Calculated properties

(10-10) hexagonal Cd3SSe2 surface (P63mc, No. 186), slab thickness = 11.0 Å | HSE06 | computed VBM–CBM gap: 2.04 eV
(001) monoclinic Ba2In2O5 surface (C2/m, No. 12), slab thickness = 5.9 Å | HSE06 | computed VBM–CBM gap: 2.59 eV [measured: Ba2In2O5 (Ima2): optical gap 2.94 eV (at an unstated temperature, by diffuse reflectance spectroscopy, on a polycrystal)]
(100) monoclinic Pt6Ag5 surface (C2/m, No. 12), slab thickness = 22.1 Å | HSE12 | computed VBM–CBM gap: 0.00 eV
(100) tetragonal CaNi2Ga2 surface (P4/nmm, No. 129), slab thickness = 6.2 Å | mBEEF | computed VBM–CBM gap: 0.00 eV
(110) tetragonal Ti4MoCo3 surface (P4/mmm, No. 123), slab thickness = 4.3 Å | HSE12 | computed VBM–CBM gap: 0.00 eV
Ti2Co3Ir (Pmn21) | HSE06 (remark: doubtful: it relaxed to a cell whose proportions differ from the given one's by over 8%) | computed VBM–CBM gap: 0.00 eV
HfNiBi (Pmma) | HSEsol | computed VBM–CBM gap: 0.00 eV
In5GaP6 (C2) | HISS | computed VBM–CBM gap: 1.92 eV
(10-10) trigonal SrMgAg2In2 surface (P-3m1, No. 164), slab thickness = 12.3 Å | HSE06 | computed VBM–CBM gap: 0.00 eV
TiCoGa2, (001) film, about 9 Å thick (on the ordered crystal's own axes), with Si for the outermost Ga | rMS-RPBEl | computed VBM–CBM gap: 0.00 eV
V2Al3, slab cut parallel to the (100) plane, t_film ≈ 9 Å, surface ∥ parent {310}_cubic, outermost Al → In | PBEsol | computed VBM–CBM gap: 0.00 eV
trigonal Sc3Ag3TeSe5 (P31m, No. 157) | SCAN+rVV10 | computed VBM–CBM gap: 0.79 eV
TiMo4S8Se2 (Cm), sheet, 2 layers | r2SCAN+D3(BJ) | computed VBM–CBM gap: 0.00 eV
(001) monoclinic Ta10W surface (C2/m, No. 12), slab thickness = 12.3 Å | HSE06 | computed VBM–CBM gap: 0.00 eV
tetragonal SrMg4Ag2 (P42/mnm, No. 136) | HSE12s | computed VBM–CBM gap: 0.00 eV
(100) orthorhombic KNOF2 surface (Pnma, No. 62), slab thickness = 10.3 Å | PBEsol | computed VBM–CBM gap: 3.30 eV